Simulation summary

crystal	symmetry	lab value	method	remark	computed band gap [eV]
protactinium chloride PaCl4	I4_1/a	-	HSE06	-	2.87
HfRu3B	Pm-3m	-	r2SCAN	-	0.00
yttrium rhodium selenide Y6RhSe5	C2/m	-	HSE06	-	0.00
strontium gallium plutonium oxide SrGaPuO5	C2/c	-	HSE06	-	2.67
Hf2N2S	P-3m1	-	HSE06	-	1.76
zirconium tin sulfide ZrSnS3	Pnma	band gap = 1.21 eV (powder, optical measurement)	HSE06	-	1.52
cesium magnesium manganese chloride CsMgMnCl6	C2	-	HSE06	-	1.87
InGaHfF6	C2	-	HSE06	-	4.51
thallium silver molybdenum oxide TlAgMoO5	C2/c	-	HSE06	-	2.36
CrFe4 intermetallic	Fmmm	-	r2SCAN	-	0.00
LiB5O7(OH)2	P2_1/c	-	HSE06	-	7.97
GaPSe3S	P1	-	HSE06	-	2.40
zirconium oxide ZrO2	P4_2/nmc	band gap = 5.8 eV (tetragonal)	GW (G0W0@r2SCAN)	-	6.06
PdSbO4	I41md	-	HSE06	-	0.00
lanthanum dysprosium oxide La3DyO6	R-3	-	HSE06	4f levels left out	5.34
Cd2MnI6	P-31m	-	HSE06	-	3.20
sodium niobium iodide Na2NbI6	R-3	-	HSE06	-	1.09
La6ZnGe2S14	P3	-	HSE06	-	2.85
strontium calcium phosphide Sr2Ca3P4	P2_1/c	-	HSE06	-	1.52
NbB5O10	P21/c	-	HSE06	-	5.20
barium manganese platinum oxide Ba4Mn2PtO10	Cmce	-	HSE06	-	3.25
thallium iron chromium oxide TlFeCr2O8	C2/m	-	HSE06	-	2.95
Ti3Co5P4	Pm	-	r2SCAN	-	0.00
NaMnBr2Cl	Cmcm	-	HSE06	-	4.48
CdBi2	Pnnm	-	r2SCAN+rVV10	-	0.00
copper chromium vanadium selenide CuCr4VSe8	F-43m	-	r2SCAN	-	0.30
Ba6Rh2Pt intermetallic	P-31m	-	r2SCAN	-	0.00
YbSi2O2N2	P1	-	r2SCAN	-	0.24
Mg4PtAg3 intermetallic	P4/mmm	-	r2SCAN	-	0.00
NaWSbO6	Imma	-	r2SCAN	-	3.37
CaPdAuBi intermetallic	F-43m	-	HSE06	-	0.00
ThPo2	P-3m1	-	HSE06	-	1.43